First-principles data

We ran rigid-ion Morse (force field) on ordered Sr0.5Ca0.5O [R-3m, No. 166] (at 4 GPa) and found that its V/N is 15 Å³/atom.
When BaAu2Se4 [I4_1/a, No. 88] is calculated with DFT-PBEsol (remark: doubtful: it includes the strain energy of another functional's geometry), the E_f is -0.6 eV per atom.
We ran DFT-PBEsol on a freestanding sheet of AuCuO4Cl2 (remark: doubtful) and found that its m_h* (harmonic average over directions) is 6.382 m0.
When PdPtNi6 [P4/mmm, No. 123] is calculated with PET-OMat-S (machine-learned potential), the bulk modulus B_0 is 197 GPa.
When TiSiSb2O [Cm, No. 8] is calculated with DFT-HSE06, the calculated E_gap is 0.0 eV.
When Ti3Co3Ge2Si [P-6, No. 174] is calculated with r²SCAN+rVV10, the density of states within about 0.2 eV of the Fermi energy is 0.697 states/eV per atom.
We ran DFT-HSE06 on a freestanding sheet of BiSbSTe2 and found that its calculated minimum direct energy gap is 1.849 eV.
When NaLaSn2O6 [Fm-3m, No. 225] (at 7.5 GPa) is calculated with DFT-r2SCAN, the unit-cell parameter a is 7.951 Å, the D_calc is 6.546 g/cm^3, the mean nearest-neighbour distance is 2.152 Å, the minimum first-shell coordination distance d_min of Sn is 1.988 Å, the distance from Sn to its farthest first-shell neighbor is 1.988 Å and the ΔV/V is -3.818 %.
When Ti4V2CN [P-3m1, No. 164] is calculated with PET-OMat-S (machine-learned potential), the V/N is 13 Å³/atom.
When La2PtSnO6 [R-3] is calculated with DFT-PBEsol, the density of states within about 0.2 eV of the Fermi energy is 0.428 states/eV per atom.
We ran DFT-PBE on Zr3MoTi4Si8 [Pmm2, No. 25] and found that its density of states within about 0.4 eV of the Fermi energy is 0.599 states/eV per atom.
When Tl6SiGeF14 [Cmmm] (+2.4% biaxial strain in the (100) plane) is calculated with DFT-PBEsol, the conduction-band effective mass is 0.49 m0.
When In7PAs6 [R3, No. 146] is calculated with r²SCAN+D3(BJ)-ATM, the V/N is 28 Å³/atom.
In experiments on MoFe2B4 (Immm), a = 2.984, b = 3.128, c = 12.7 Å (diffraction, on the paper's own axes). We ran DFT-PBEsol on MoFe2B4 [Immm, No. 71] (-1.5% uniaxial strain along [001]) and found that its unit-cell parameter a is 2.969 Å, its cell parameter along the b axis is 3.081 Å, its c lattice constant is 12.32 Å, its D_calc is 7.396 g/cm^3, its mean nearest-neighbour distance is 1.918 Å and its minimum first-shell coordination distance d_min of Mo is 2.327 Å.
We ran DFT-PBEsol on KBeSb [P63mc] and found that its D_calc is 3.123 g/cm^3, its mean nearest-neighbour distance is 2.750 Å, its unit-cell parameter a is 4.205 Å, its c lattice constant is 11.80 Å and its average distance from the Be site to its 3 nearest neighbors is 2.429 Å.
We ran DFT-PBE on AuZnAl [F-43m] (remark: without LO-TO splitting) and found that its top zone-centre optical mode is 217 1/cm.